Simulation summary

According to r²SCAN, Na₂O (sodium oxide) (P4₂/mnm) has a Tr(κL)/3 at 300 K of 7.760 W/m·K, a κL perpendicular to c at 300 K of 6.729 W/m·K, a c-axis phonon thermal conductivity κph at T = 300 K of 9.822 W/m·K and a direction-averaged lattice contribution to the thermal conductivity at 300 K with every element isotopically pure of 7.762 W/m·K.
At the PET-MAD-S 1.6 (machine-learned potential) level, Ca₃S₂Se (P-3m1) (-3.6% (10-10) biaxial strain) shows a Tr(κL)/3 at 300 K of 11.43 W/m·K, a κL perpendicular to c at 300 K of 11.97 W/m·K, a c-axis phonon thermal conductivity κph at T = 300 K of 10.36 W/m·K and a direction-averaged lattice contribution to the thermal conductivity at 300 K with every element isotopically pure of 12.04 W/m·K.
According to GGA-PBEsol, MgCdHg3Se5 (R3m) (remark: doubtful) has a Tr(κL)/3 at 300 K of 1.375 W/m·K, a κL perpendicular to c at 300 K of 1.673 W/m·K, a c-axis phonon thermal conductivity κph at T = 300 K of 0.780 W/m·K and a direction-averaged lattice contribution to the thermal conductivity at 300 K with every element isotopically pure of 1.389 W/m·K.
According to PET-OMat-S+D3(BJ) (machine-learned potential), Lu₂O₂S (lutetium oxysulfide) (P-3m1) has a Tr(κL)/3 at 300 K of 14.94 W/m·K, a κL perpendicular to c at 300 K of 17.50 W/m·K, a c-axis phonon thermal conductivity κph at T = 300 K of 9.819 W/m·K and a direction-averaged lattice contribution to the thermal conductivity at 300 K with every element isotopically pure of 14.99 W/m·K.
According to PET-OMat-S+D3(BJ) (machine-learned potential), HfO₂ (hafnium oxide) (P4₂/nmc) (at 7.5 gigapascals) has a Tr(κL)/3 at 300 K of 6.968 W/m·K, a κL perpendicular to c at 300 K of 7.373 W/m·K, a c-axis phonon thermal conductivity κph at T = 300 K of 6.158 W/m·K and a direction-averaged lattice contribution to the thermal conductivity at 300 K with every element isotopically pure of 6.978 W/m·K. Measurements on HfO2 (monoclinic, P21/c) at ambient pressure find a thermal conductivity of 1.67 W/(m K) (311 K). Measurements on HfO2 (phase not stated) at ambient pressure find a thermal conductivity of 1.14 W/(m K) (298 to 698 K).
At the r²SCAN level, CuHg₂AlSe₄ (I-4) (remark: doubtful) shows a Tr(κL)/3 at 300 K of 0.899 W/m·K, a c-axis phonon thermal conductivity κph at T = 300 K of 0.861 W/m·K and a direction-averaged lattice contribution to the thermal conductivity at 300 K with every element isotopically pure of 0.901 W/m·K.
At the PET-MAD-S 1.6 (machine-learned potential) level, B₂NP (I-42d) (at 3 gigapascals) shows a Tr(κL)/3 at 300 K of 192.0 W/m·K, a κL perpendicular to c at 300 K of 200.8 W/m·K, a c-axis phonon thermal conductivity κph at T = 300 K of 174.5 W/m·K and a direction-averaged lattice contribution to the thermal conductivity at 300 K with every element isotopically pure of 205.6 W/m·K.
According to r²SCAN, TiSiO₄ (titanium orthosilicate) (Cmmm) (remark: doubtful) has a Tr(κL)/3 at 300 K of 25.93 W/m·K and a direction-averaged lattice contribution to the thermal conductivity at 300 K with every element isotopically pure of 26.15 W/m·K.
At the r²SCAN level, NaZnP (P4/nmm) shows a Tr(κL)/3 at 300 K of 3.009 W/m·K, a κL perpendicular to c at 300 K of 3.465 W/m·K, a c-axis phonon thermal conductivity κph at T = 300 K of 2.097 W/m·K and a direction-averaged lattice contribution to the thermal conductivity at 300 K with every element isotopically pure of 3.038 W/m·K.
At the PET-MAD-S 1.6 (machine-learned potential) level, anatase titanium dioxide (I4₁/amd) ([110] axis strained uniaxially by +1.5%) shows a Tr(κL)/3 at 300 K of 7.693 W/m·K, a κL perpendicular to c at 300 K of 9.299 W/m·K, a c-axis phonon thermal conductivity κph at T = 300 K of 4.481 W/m·K and a direction-averaged lattice contribution to the thermal conductivity at 300 K with every element isotopically pure of 7.713 W/m·K. Measurements on TiO2 (I41/amd) find a thermal conductivity of 13.9 W/(m K) (film, 345 nm, in the basal plane, 295 K, beam-offset time-domain thermoreflectance) and a thermal conductivity of 4.3 W/(m K) (film, 345 nm, along c, 295 K, time-domain thermoreflectance). Measurements on TiO2 (anatase, I41/amd) find a thermal conductivity of 5.7 W/(m K) (300 nm polycrystalline sputtered film, through-thickness, electrical conductivity below 3 S/m, pulsed light heating thermoreflectance).
At the r2SCAN+rVV10 level, r-boron nitride (R3m) (at 1.5 gigapascals) (remark: doubtful: two programs disagree under rev-vdW-DF2) shows a Tr(κL)/3 at 300 K of 281.4 W/m·K, a κL perpendicular to c at 300 K of 415.0 W/m·K, a c-axis phonon thermal conductivity κph at T = 300 K of 14.17 W/m·K and a direction-averaged lattice contribution to the thermal conductivity at 300 K with every element isotopically pure of 343.8 W/m·K. As measured, BN (cubic, F-43m) at ambient pressure has a thermal conductivity of 6 W/(cm K) (300 K). As measured, BN (h-BN, P63/mmc) at ambient pressure has a thermal conductivity of 602 W/(m K) (in the basal plane, 298 K, trilayer, uncertainty 247). As measured, BN (hexagonal (α-BN), P63/mmc) at ambient pressure has a thermal conductivity of 2.9 W/(m K) (along c).
According to r²SCAN, Ga2GeS (I-42d) (remark: doubtful: two programs disagree under PBEsol) has a Tr(κL)/3 at 300 K of 9.802 W/m·K, a κL perpendicular to c at 300 K of 9.841 W/m·K and a direction-averaged lattice contribution to the thermal conductivity at 300 K with every element isotopically pure of 9.987 W/m·K.
At the PET-MAD-S 1.6 (machine-learned potential) level, CuRhO₂ (P6₃/mmc) shows a Tr(κL)/3 at 300 K of 46.42 W/m·K, a κL perpendicular to c at 300 K of 50.05 W/m·K, a c-axis phonon thermal conductivity κph at T = 300 K of 39.15 W/m·K and a direction-averaged lattice contribution to the thermal conductivity at 300 K with every element isotopically pure of 47.11 W/m·K.
At the GGA-PBEsol level, In₃P₂Bi (I-4m2) shows a Tr(κL)/3 at 300 K of 4.557 W/m·K, a κL perpendicular to c at 300 K of 5.367 W/m·K and a direction-averaged lattice contribution to the thermal conductivity at 300 K with every element isotopically pure of 4.562 W/m·K.
According to PET-OMAD-S (machine-learned potential), ordered Sn₀.₂₅Si₀.₇₅ (P-4m2) has a Tr(κL)/3 at 300 K of 38.88 W/m·K, a κL perpendicular to c at 300 K of 42.71 W/m·K, a c-axis phonon thermal conductivity κph at T = 300 K of 31.20 W/m·K and a direction-averaged lattice contribution to the thermal conductivity at 300 K with every element isotopically pure of 43.01 W/m·K.
According to r2SCAN+D3(BJ), ZrSnS₄ (P3m1) ((2+2) SL) (remark: doubtful: the k-mesh, or the interpolation on it, may be too coarse) has a Tr(κL)/3 at 300 K of 9.001 W/m·K, a κL perpendicular to c at 300 K of 12.93 W/m·K, a c-axis phonon thermal conductivity κph at T = 300 K of 1.146 W/m·K and a direction-averaged lattice contribution to the thermal conductivity at 300 K with every element isotopically pure of 9.187 W/m·K.
According to r²SCAN, Ag₂AlGaO₄ (P-6m2) ((2+2) SL) has a Tr(κL)/3 at 300 K of 26.90 W/m·K, a κL perpendicular to c at 300 K of 28.65 W/m·K, a c-axis phonon thermal conductivity κph at T = 300 K of 23.39 W/m·K and a direction-averaged lattice contribution to the thermal conductivity at 300 K with every element isotopically pure of 27.30 W/m·K.
According to r²SCAN, Li2GeF6 (P-31m) (remark: doubtful: two programs disagree under PBEsol) has a Tr(κL)/3 at 300 K of 4.346 W/m·K, a κL perpendicular to c at 300 K of 3.826 W/m·K and a direction-averaged lattice contribution to the thermal conductivity at 300 K with every element isotopically pure of 4.373 W/m·K.
According to PET-OMAD-S+D3(BJ) (machine-learned potential), zinc-blende gallium phosphide has a Tr(κL)/3 at 300 K of 104.2 W/m·K and a direction-averaged lattice contribution to the thermal conductivity at 300 K with every element isotopically pure of 118.0 W/m·K. Measurements on it find a thermal conductivity of 75.2 W/(m K) (300 K).
At the r2SCAN+D3(BJ) level, β-GaS (P63/mmc) (+2.25% uniaxial strain along [0001]) shows a Tr(κL)/3 at 300 K of 27.88 W/m·K, a κL perpendicular to c at 300 K of 41.30 W/m·K, a c-axis phonon thermal conductivity κph at T = 300 K of 1.046 W/m·K and a direction-averaged lattice contribution to the thermal conductivity at 300 K with every element isotopically pure of 30.10 W/m·K. In experiments on unstrained GaS (P63/mmc), the thermal conductivity is 10 W/(m K) (single crystal, in the basal plane, 295 K, steady-state heat flow).
At the PET-MAD-S 1.6 (machine-learned potential) level, HfTiGe₂O₈ (Cmm2) shows a Tr(κL)/3 at 300 K of 9.058 W/m·K and a direction-averaged lattice contribution to the thermal conductivity at 300 K with every element isotopically pure of 9.136 W/m·K.
At the GGA-PBEsol level, Mg4Te3Se (P63mc) shows a Tr(κL)/3 at 300 K of 5.619 W/m·K, a κL perpendicular to c at 300 K of 5.231 W/m·K, a c-axis phonon thermal conductivity κph at T = 300 K of 6.393 W/m·K and a direction-averaged lattice contribution to the thermal conductivity at 300 K with every element isotopically pure of 5.767 W/m·K.
According to r²SCAN, zinc-blende ZnSe (F-43m) (strained +3.38% in shear between [110] and [001]) has a Tr(κL)/3 at 300 K of 18.14 W/m·K and a direction-averaged lattice contribution to the thermal conductivity at 300 K with every element isotopically pure of 19.25 W/m·K. Experimentally, unstrained ZnSe (F-43m) has a thermal conductivity of 0.19 W/(cm K) (300 K, lattice part).
At the r²SCAN level, NaBeAs (P6₃/mmc) (remark: doubtful: two programs disagree under PBEsol) shows a Tr(κL)/3 at 300 K of 12.23 W/m·K, a κL perpendicular to c at 300 K of 16.77 W/m·K, a c-axis phonon thermal conductivity κph at T = 300 K of 3.145 W/m·K and a direction-averaged lattice contribution to the thermal conductivity at 300 K with every element isotopically pure of 12.23 W/m·K.
According to PET-OMat-S (machine-learned potential), rhombohedral Al4C3 (R-3m) has a Tr(κL)/3 at 300 K of 23.38 W/m·K, a κL perpendicular to c at 300 K of 24.28 W/m·K, a c-axis phonon thermal conductivity κph at T = 300 K of 21.56 W/m·K and a direction-averaged lattice contribution to the thermal conductivity at 300 K with every element isotopically pure of 23.43 W/m·K.
At the r²SCAN level, Rb2ZnO2 (I4/mmm) shows a Tr(κL)/3 at 300 K of 2.333 W/m·K, a κL perpendicular to c at 300 K of 2.004 W/m·K, a c-axis phonon thermal conductivity κph at T = 300 K of 2.991 W/m·K and a direction-averaged lattice contribution to the thermal conductivity at 300 K with every element isotopically pure of 2.347 W/m·K.
According to PET-OMAD-S (machine-learned potential), ordered Si₀.₅Ge₀.₅ (Imm2) has a Tr(κL)/3 at 300 K of 46.04 W/m·K and a direction-averaged lattice contribution to the thermal conductivity at 300 K with every element isotopically pure of 51.96 W/m·K.
At the PET-MAD-S 1.6+D3(BJ) (machine-learned potential) level, Al₂BP₂As (P3m1) (-1.5% (10-10) biaxial strain) shows a Tr(κL)/3 at 300 K of 61.61 W/m·K, a κL perpendicular to c at 300 K of 66.09 W/m·K, a c-axis phonon thermal conductivity κph at T = 300 K of 52.64 W/m·K and a direction-averaged lattice contribution to the thermal conductivity at 300 K with every element isotopically pure of 62.03 W/m·K.
According to r²SCAN, RbNaO (R-3m) has a Tr(κL)/3 at 300 K of 1.754 W/m·K, a κL perpendicular to c at 300 K of 2.428 W/m·K and a direction-averaged lattice contribution to the thermal conductivity at 300 K with every element isotopically pure of 1.756 W/m·K.
At the GGA-PBEsol level, BeCd₂ZnTe₄ (R3m) (remark: doubtful: two programs disagree under PBEsol) shows a Tr(κL)/3 at 300 K of 3.855 W/m·K and a direction-averaged lattice contribution to the thermal conductivity at 300 K with every element isotopically pure of 3.950 W/m·K.
According to r²SCAN, Mg₆ZnO₇ (Immm) has a Tr(κL)/3 at 300 K of 21.68 W/m·K and a direction-averaged lattice contribution to the thermal conductivity at 300 K with every element isotopically pure of 22.81 W/m·K.
At the GGA-PBEsol level, ordered Mg₀.₅Hg₀.₅S (R3m) (remark: doubtful: two programs disagree under PBEsol) shows a Tr(κL)/3 at 300 K of 3.676 W/m·K, a c-axis phonon thermal conductivity κph at T = 300 K of 2.039 W/m·K and a direction-averaged lattice contribution to the thermal conductivity at 300 K with every element isotopically pure of 3.726 W/m·K.